First-principles data

Calculations on zinc-blende GaAs (F-43m) with GFN1-xTB (tight binding) yield a bulk modulus of 56 GPa. When it is measured, the bulk modulus is 74.8 GPa.
With DFT-LDA, we obtain for PdSe (F$\bar{4}$3m) a D(E) averaged from about 0.2 eV below to about 0.2 eV above E$_{F}$ of 0.907 states/eV per atom and a Fermi-surface average of v$_{F}$ of 6.202 10⁵ m/s.
With PBE+D3(BJ), we obtain for In$_{2}$TeSe (R3m) a formation enthalpy of -0.4 eV atom⁻¹.
With DFT-LDA, we obtain for a sheet of Mo2S3Se (+0.5% biaxial strain in its plane) (remark: doubtful) an ionization potential (IP) of 5.8 eV.
Calculations on rutile-type ZrO$_{2}$ (P4$_{2}$/mnm) (-1.2% (100) biaxial strain) with PET-OMat-S+D3(BJ) (machine-learned potential) yield an elastic strain energy of 3.169 meV/atom and an average of the two in-plane principal stresses (tension taken as positive) of -3.406 GPa.
Calculations on Ga$_{3}$P$_{2}$As (P3m1) with PBE+D3 yield a hole eff. mass (directional harmonic avg.) of 0.148 m_e.
With GGA-PBEsol, we obtain for wurtzite ZnTe (P6$_{3}$mc) a computed direct gap E$_{g}$,dir of 1.260 eV. Experimentally, ZnTe (P63mc) has a band gap of 2.3 eV (nanostructure, micro-photoluminescence of single nanowires at room temperature).
Calculations on InAg (Pm) (+0.8% (001) biaxial strain) with r²SCAN yield a lattice constant a of 5.518 Å, a lattice parameter b of 4.734 Å, a unit-cell parameter c of 8.333 Å, a volumetric mass density of 8.784 g/cc, an avg. NN distance r$_{NN}$ of 2.896 Å and a shortest center-to-vertex distance in the In coordination polyhedron of 2.875 Å.